Calculated properties

formula	symmetry	system	measured	theory	remark	result
MnC18N5H16O4	P-1	-	-	mBEEF	-	largest spin moment on one atom 3.668 μB
La2MnZnAs2S2	P-4m2	+1% biaxial strain in the (100) plane, other dimensions held	-	DFT (PBEsol)	-	largest spin moment on one atom 3.680 μB; energy relative to the unstrained cell 1.241 meV/atom; mean in-plane stress, positive in tension 1.106 GPa
Gd1 H1 O2	No. 11	-	-	HSEsol	-	largest spin moment on one atom 6.867 μB
Co1 N2 Ti2	No. 139	on the lattice of Hf2CoN2	-	r2SCAN meta-GGA	doubtful	largest spin moment on one atom 1.279 μB
manganese hexafluorotitanate	No. 2	-3% biaxial strain in the (010) plane	-	BLYP	-	largest spin moment on one atom 4.495 μB
Al1 Cr4 Pd1 S8	No. 216	spins parallel	-	MVS	-	largest spin moment on one atom 3.071 μB
ludlockite PbFe4As10O22	-	-	-	DFT-LDA	not the ground state	largest spin moment on one atom 3.659 μB
erbium oxyfluoride	No. 67	-	-	WC	-	largest spin moment on one atom 2.895 μB
Cu1 F4 Sr1	No. 88	-	-	DFT (PBEsol)	-	largest spin moment on one atom 0.710 μB
Fe1 Ga1 O4	No. 109	+0.8% biaxial strain in the (001) plane	-	r2SCAN meta-GGA	-	largest spin moment on one atom 2.301 μB; energy relative to the unstrained cell 1.368 meV/atom; mean in-plane stress, positive in tension 2.842 GPa
MnAlBSnO6	R3	on the lattice of HgAlBSnO6	-	r2SCAN meta-GGA	-	largest spin moment on one atom 4.537 μB
K2 Ni1 O4 Pb1	No. 10	spins alternating (010) planes	-	HISS	-	largest spin moment on one atom 1.781 μB
K2Sb2Fe2O7	P-3m1	-	-	r2SCAN meta-GGA	-	largest spin moment on one atom 3.950 μB
Cu2 Ge1 Mn1 S4	No. 121	-	Cu2 Ge1 Mn1 S4 (Pmn21): ordered moment = 4.3 μB (for Mn, neutron diffraction)	PBEsol+SOC	-	largest spin moment on one atom 4.188 μB; largest orbital moment on one atom, in size 0.004 μB
wolframite-type nickel molybdate	No. 13	-	NiMoO4 (C2/m): ordered moment = 1.62 μB (for Ni, 1.5 K, neutron powder diffraction)	PBEsol+U	-	largest spin moment on one atom 1.725 μB
NiTa2Cl12	P-1	-3.6% uniaxial strain along [100]	-	DFT-LDA	-	largest spin moment on one atom 1.342 μB
Cu1 F4 Na2	No. 14	+2.4% biaxial strain in the (010) plane	-	PBEsol+U	-	largest spin moment on one atom 0.784 μB
La2 Ni2 O5	No. 15	at 2 GPa	-	r2SCAN meta-GGA	-	largest spin moment on one atom 1.585 μB
InNiGaF6	P312	-	-	PBEsol+SOC	-	largest spin moment on one atom 1.663 μB; largest orbital moment on one atom, in size 0.160 μB
MgMn2Cl6	C2/m	-	-	optB86b-vdW+U	not the ground state	largest spin moment on one atom 4.612 μB
PbMoF6	P312	+3% uniaxial strain along [0001]	-	r2SCAN meta-GGA	-	largest spin moment on one atom 1.716 μB; energy relative to the unstrained cell 1.652 meV/atom; uniaxial stress, positive in tension 0.938 GPa
Fe2 Mg1 O9 Sr3	No. 156	-	-	TASK	-	largest spin moment on one atom 2.747 μB
Fe2 K6 O5	No. 8	+1.6% uniaxial strain along [001]	-	r2SCAN meta-GGA	-	largest spin moment on one atom 3.453 μB; energy relative to the unstrained cell 0.395 meV/atom; uniaxial stress, positive in tension 0.477 GPa
Cl5 Ni1 Rb2	No. 107	-	-	r2SCAN+SOC	-	largest spin moment on one atom 0.839 μB; largest orbital moment on one atom, in size 0.020 μB